Computed values

We ran optB88-vdW on a neutral Ti vacancy (V_Ti) (11-fold site) in Ti6AlAs2 (space group P31m) (periodic cell with 27 atoms) (remark: doubtful: a label or description may not fit the structure that was computed) and found that its density of states within about 0.4 eV of the Fermi level is 0.884 states/eV per atom. We ran PET-MAD-S 1.6+D3(BJ) (machine-learned potential) on tetragonal PbTiO3 (space group P4mm) and found that its volume is 13 Å³/atom. When it is measured, the volume is 12.62 Å³/atom (298 K, diffraction).